Calculated properties

## chromium arsenide CrAs2 in Pnn2, #34, Ge(As), site fraction 1/24
HSE06 results
computed highest occupied to lowest unoccupied eigenvalue gap: 0.000 eV
total spin moment per cell: 0.999 μ_B
maximum site-projected spin moment: 3.357 μ_B

## Na2SVO4F3 in P-1, #2
r2SCAN results
lattice constant a: 6.363 angstrom
cell length b: 6.412 angstrom
length of lattice vector c: 7.344 angstrom

## Pb4SnSSe4 in C2/m, (010) surface, 8.5 Å film
HSE06 results
conduction band minimum below the vacuum level: 3.27 eV

## CaZnW2O8 in I-4
PBEsol results
formation enthalpy: -2.25 eV atom⁻¹

## intermetallic W7Mo5(100) in C2/m, #12, 6.7 Å thin film
PBEsol results
workfunction: 4.82 eV

## intermetallic PtNi4CuAl4(010) in Amm2, #38, 3.8 Å thin film
PBEsol results
surface energy per unit area: 2.04 J/m2

## intermetallic La2Pt3NiIn2 in P3m1, #156, Ni(Pt)⁰ (next to 3 In, 4 La, 1 Ni and 3 Pt), 32-site supercell, all Δμ = 0 relative to the elemental phases
PBEsol results
formation energy: 1.11 eV

## Al4Ti8CN3 in P-3m1, #164, O(N) (site 2 of 2), 16.7% O doping
r2SCAN results
DOS near EF (about ±0.4 eV): 0.430 states/eV per atom

## chromium gallium titanium selenide Cr3GaTiSe8 in R3m, #160
PBEsol results
remark: doubtful: the moment doesn't fit the electron count, so bands are partly filled on this k-mesh
DOS near EF (about ±0.4 eV): 0.268 states/eV per atom
spin polarization around the Fermi energy: 75.00 %
maximum site-projected spin moment: 2.753 μ_B

## thorium iron germanide ThFe2Ge2 in I4/mmm, #139, Fe(Ge)⁰, calculated in a cell of 25 atoms
PBEsol results
DOS near EF (about ±0.4 eV): 0.890 states/eV per atom
spin polarization around the Fermi energy: -1.59 %
total spin moment per cell: 3.461 μ_B
maximum site-projected spin moment: 1.725 μ_B

## hafnium zirconium titanium sulfide HfZrTiS6, ultrathin sheet
HSEsol results
computed maximum gap around the Fermi energy: 1.468 eV
computed highest occupied to lowest unoccupied eigenvalue gap: 1.468 eV

## intermetallic Au2Ni3Sn2 in R-3m, #166, Ni(Au)⁰, 28-site supercell, all Δμ = 0 relative to the elemental phases
r2SCAN results
formation energy: 0.43 eV

## intermetallic La3Zn2Al, (110)-oriented slab, thickness ≈ 13 Å, Cd substituted for the outermost Al
HSE06 results
workfunction: 3.10 eV

## HBiSe2O6 in Cmc21
PBEsol+D3(BJ) results
electron effective mass: 0.82 m0

## ordered W0.5Mo0.5SSe in Pmm2, #25, V(S)⁰ (next to 1 Mo and 2 W), calculated in a cell of 24 atoms
r2SCAN+rVV10 results
computed maximum gap around the Fermi energy: 0.225 eV
computed highest occupied to lowest unoccupied eigenvalue gap: 0.225 eV
lab value: W0.5Mo0.5SSe (alloy, P63/mmc): optical gap 1.74 eV (nanostructure, UV-Vis absorbance)

## Sn2Si5CGe6 in P1, #1, V(Ge)⁰ (site 2 of 6), 28-site supercell, all Δμ = 0 relative to the elemental phases
r2SCAN+rVV10 results
remark: doubtful: it includes the strain energy of another functional's geometry
formation energy: 1.57 eV